PBEsol predicts that Ga3Zn3Mo [No. 166] has a softest optical mode frequency at q = 0 (negative if unstable) of 54.82 1/cm, a basal-plane ρe-ph at 300 K of 34.88 uOhm cm, a c-axis resistivity due to electron-phonon scattering at 300 K of 51.52 uOhm cm, an electron-phonon coupling constant λ of 0.798 and a mean free path of electrons at 300 K of 3.251 nm.
LDA predicts that SiH3I [No. 31] has a mean atomic volume of 16 Å^3/atom. Experimentally, SiH3I (P21/c) has a volume of 19.59 Å³/atom (diffraction).
r2SCAN gives SnS [Pnma] (+1.2% uniaxial strain along [001]) (remark: doubtful: it relaxed to a cell whose proportions differ from the given one's by over 8%) an E(ε) − E(0) of 0.156 meV/atom and a stress along the uniaxial loading direction (positive for tension) of 0.177 GPa.
r2SCAN-L gives Zn2CuAs [Fm-3m] a calculated E_gap of 0.0 eV.
LDA gives SnHgAs2 [No. 122] a mean atomic volume of 27 Å^3/atom.
HISS predicts that ZnSeF [No. 5] has a calculated E_gap of 2.9 eV.
r2SCAN+SOC predicts that AlAg8 [No. 139] ((110)-plane biaxial strain: -1.5%) has a mean atomic volume of 17 Å^3/atom.
rVV10 gives Ga2TaF8 [No. 12] a density of states N(E) averaged over approximately EF ± 0.4 eV of 0.080 states/eV per atom.
PBEsol predicts that Mo4HfTa [No. 164] has a density of states N(E) averaged over approximately EF ± 0.2 eV of 0.676 states/eV per atom, a G_Hill of 81.67 GPa, a VRH-averaged elastic modulus E of 218.6 GPa, an elastic stiffness c11 of 348.6 GPa, an elastic stiffness c12 of 169.2 GPa and an elastic stiffness c13 of 182.2 GPa.
rVV10 predicts that C2ClNO [No. 2] (pressure: 6 GPa) has a softest optical mode frequency at q = 0 (negative if unstable) of 106.6 1/cm.
HSE06 gives Ag2SrSe2 [No. 166] a theoretical density of 6.243 g/cm³, an average distance from each atom to its closest neighbor of 2.773 Å, a lattice parameter along the a axis of 4.366 Å, a c-axis length of 22.30 Å and a minimum Ag–neighbor distance d_min of 2.689 Å.
MS-B86bl predicts that YZr2N3 [I4/mmm] (-0.5% biaxial strain in the (001) plane) has a calculated E_gap of 0.0 eV.
r2SCAN predicts that PbCaNa2Br6 [No. 146] has an enthalpy of formation of -1.8 eV per atom.
PBEsol predicts that TiHfMg2N4 [No. 10] (ε_[001] = +1.5%, uniaxial) has a mean atomic volume of 11 Å^3/atom.
HSE06 gives YP5 (yttrium pentaphosphide) [No. 11] (remark: without LO-TO splitting) a highest phonon wavenumber at q = 0 (without LO–TO splitting) of 522 1/cm.
PBEsol gives HfZnF6 [No. 225] an electron effective mass of 0.58 m0.
SevenNet-0 (machine-learned potential) predicts that NiIrZrSi2 [No. 119] has a bulk elastic modulus of 188 GPa.
r2SCAN gives InAg2Ta [No. 216] an enthalpy of formation of 0.4 eV per atom.
r2SCAN gives InAlS3 [R3c] a lattice parameter along the a axis of 6.321 Å, a c-axis length of 16.90 Å, a theoretical density of 4.054 g/cm³ and an average distance from each atom to its closest neighbor of 2.424 Å.
r2SCAN predicts that AlCoF6 [R-3] (remark: doubtful: the run may have ended in a false, metastable or unconverged electronic or spin state) has a density of states N(E) averaged over approximately EF ± 0.2 eV of 0.649 states/eV per atom and a spin polarization ratio near the Fermi energy of -100 %.
PBEsol predicts that SrCO3 [Ama2] has a mean atomic volume of 14 Å^3/atom. In the lab, SrCO3 (Pnma) shows a volume of 12.76 Å³/atom (diffraction).
HSE06 gives AgYSeS [No. 156] a lattice parameter along the a axis of 4.102 Å, a c-axis length of 20.54 Å, a theoretical density of 5.123 g/cm³ and an average distance from each atom to its closest neighbor of 2.643 Å.
r2SCAN+rVV10+SOC predicts that Pt2PdK2Te4 [No. 69] (remark: doubtful: the cell and its end members may not have kept one structure) has an energy of mixing ΔE_mix (reference states: K2Pt3Te4 and K2Pd3Te4, both in space group Fmmm) of 7.133 meV/atom.
v2-sregTM predicts that Si2Te [Cmcm] (at 2 GPa) has a density of states N(E) averaged over approximately EF ± 0.2 eV of 0.138 states/eV per atom.
PBEsol predicts that In6Ir [No. 123] (pressure: 4 GPa) has a softest optical mode frequency at q = 0 (negative if unstable) of 43.13 1/cm.
PBEsol gives BaCs2Cl4 [No. 139] an enthalpy of formation of -2.2 eV per atom.
r2SCAN predicts that HfRb2Br4I2 [No. 12] (ε_[010] = -1.2%, uniaxial) has a longest I–neighbour distance in the first coordination sphere of 2.874 Å and a strain averaged over the two transverse directions of 0.324 %.
PBE0+SOC predicts that Mg4Pb2Se5S [C2/m] has a calculated E_gap of 1.9 eV.
r2SCAN gives Al2Sc5N7 [No. 166] a softest optical mode frequency at q = 0 (negative if unstable) of 93.83 1/cm, a mean κ_lat (T = 300 K) of 18.74 W/(m K), a κL perpendicular to c at 300 K of 18.89 W/(m K), a κL,c(300 K) of 18.45 W/(m K) and a lattice thermal conductivity (κxx + κyy + κzz)/3 at 300 K with one isotope per element of 18.75 W/(m K).
LDA gives Co2CaSiGe [No. 42] a density of states N(E) averaged over approximately EF ± 0.4 eV of 0.545 states/eV per atom.
optB88-vdW predicts that CuCo2Nb [No. 225] (lattice parameters set to NbCo2Al values) has a magnetic moment of 0.0 μ_B/atom.
PBEsol predicts that PbLi2K2O4 [No. 12] has an elastic-constant Debye temperature TD of 349.2 K.